DFT results

| Crystal | Space group | Case | Theory | Remark | Volume [Å3/atom] | measured |
|---|---|---|---|---|---|---|
| trigonal BeCl2 (beryllium dichloride) | #152 | - | PBE | - | 21.9 | BeCl2 (Ibam): volume = 22.58 Å³/atom (diffraction) |
| tetragonal Ba2FeTaO6 (barium iron tantalate) | #123 | ↑↓↑↓ spin stacking of (100) planes | PBE | - | 13.9 | - |
| L12 Rh3Nb | - | - | PBE | - | 14.7 | volume = 14.43 Å³/atom (diffraction) |
| trigonal ordered Ge0.5Si0.5O2 | #149 | - | r2SCAN | - | 16.5 | - |
| AcN | P63mc | - | LDA | - | 23.7 | - |
| NbNiAl2 | I4/mmm | - | MACE-MPA-0 (machine-learned potential) | doubtful: it relaxed to a cell whose proportions differ from the given one's by over 8% | 14.1 | - |
| cubic TaPb2ScO6 | #225 | - | r2SCAN | - | 13.4 | - |
| geikielite (magnesium titanium trioxide) | - | at 5 GPa | rigid-ion Morse (force field) | - | 10.3 | MgTiO3 (R-3) at ambient pressure: volume = 10.25 Å³/atom (diffraction) |
| rhombohedral silver tantalum niobium oxide Ag2TaNbO6 | #146 | under biaxial strain of +1.6% in the (11-20) plane | PBEsol | - | 12.1 | - |
| monoclinic Au-In-Sn compound Au3InSn | #10 | - | PBE | - | 22.9 | - |
| tetragonal lead hafnium titanium oxide Pb2HfTiO6 | #99 | - | PBEsol | - | 13.3 | - |
| monoclinic scandium indium aluminum nitride Sc2InAl3N6 | #8 | under biaxial strain of -1.5% in the (001) plane | r2SCAN | - | 10.0 | - |
| orthorhombic Sb2WO6 | #41 | under biaxial strain of +1.5% in the (010) plane | PBEsol | - | 13.6 | unstrained Sb2WO6 (P-1): volume = 14.04 Å³/atom (295 K, diffraction) |
| Sc4AlN5 | R-3m | -0.5% uniaxial strain along [11-20] | PET-OMat-S (machine-learned potential) | - | 10.9 | - |
| rhombohedral Cu-Al compound Cu2Al3 | #166 | - | PBEsol | - | 13.9 | - |
| HfTa3N4 | P4/mmm | - | MACE-MPA-0 (machine-learned potential) | - | 11.2 | - |
| hexagonal cesium tantalum sulfide CsTaS3 | #186 | - | r2SCAN | - | 28.8 | - |
| B3PAsSb | P3m1 | - | PBE | - | 14.6 | - |
| Cd4SSe2Te | Pmm2 | - | rev-vdW-DF2 | - | 23.8 | - |
| Nb2VN3 | C2/m | +2% biaxial strain in the (001) plane | r2SCAN | - | 10.3 | - |
| Mn2PI | P-6m2 | - | PET-OMat-S (machine-learned potential) | not the ground state | 19.3 | - |
| V2WHf2C5 | R-3m | - | MACE-MPA-0 (machine-learned potential) | - | 10.6 | - |
| orthorhombic NbTaGe2Si4 | #47 | at 2.5 GPa | PET-OMat-S (machine-learned potential) | - | 16.1 | - |
| rutile tin(IV) oxide | #136 | under biaxial strain of -1% in the (110) plane | AM05 | - | 12.0 | unstrained SnO2 (P42/mnm): volume = 11.92 Å³/atom (diffraction) |
| hcp Zn | P63/mmc | +2% uniaxial strain along [0001] | PBEsol | - | 14.5 | unstrained Zn (P63/mmc): volume = 15.21 Å³/atom (diffraction) |
| monoclinic ordered Ta0.4Nb0.6As | #12 | at 3 GPa | r2SCAN | - | 18.4 | - |
| cubic copper indium iridium oxide CuInIr4O8 | #216 | - | MACE-MPA-0 (machine-learned potential) | - | 12.4 | - |
| cubic ordered Si0.875Ge0.125 | #215 | - | PET-MAD-S 1.6 (machine-learned potential) | - | 20.5 | - |
| monoclinic gallium aluminum tin oxide Ga2Al2SnO8 | #12 | - | r2SCAN | - | 11.1 | - |
| MgSnP2 | I-42d | - | PET-OMat-S (machine-learned potential) | - | 25.6 | - |
| KSr2AsI2 | P-6m2 | - | PBEsol | - | 37.0 | - |
| orthorhombic tantalum vanadium nitride TaVN2 | #25 | - | revPBE | - | 10.0 | - |